{"formula": "Ba3Sn2O7", "sg": "I4/mmm", "xc": "SevenNet-0 (machine-learned potential)", "mean atomic volume [Å3/atom]": 16.1}
{"formula": "gamma-CuTi-type TiAg", "case": "+0.75% [100] uniaxial strain", "xc": "TPSS", "mean atomic volume [Å3/atom]": 17.0, "lab value": "unstrained TiAg (P4/mmm): volume 17.17 Å³/atom (diffraction)"}
{"formula": "Ta2N", "sg": "I41/amd", "xc": "SevenNet-l3i5 (machine-learned potential)", "mean atomic volume [Å3/atom]": 13.6}
{"formula": "MgZnCl₄", "sg": "P2/m", "xc": "rVV10", "mean atomic volume [Å3/atom]": 21.9}
{"formula": "Pb3SO6", "sg": "Cmcm", "xc": "rVV10", "mean atomic volume [Å3/atom]": 18.3, "lab value": "Pb3SO6 (P21/m): volume 16.23 Å³/atom (diffraction)"}
{"formula": "SnSi3", "sg": "C2", "xc": "PBE", "mean atomic volume [Å3/atom]": 21.4}
{"formula": "VTaC₂", "sg": "P-6m2", "xc": "PBEsol", "mean atomic volume [Å3/atom]": 9.9}
{"formula": "PdTe₂", "sg": "Pa-3", "case": "at p = 2 GPa", "xc": "MACE-MPA-0 (machine-learned potential)", "mean atomic volume [Å3/atom]": 24.3, "lab value": "PdTe2 (P-3m1) at ambient pressure: volume 23.90 Å³/atom (113 K, diffraction)"}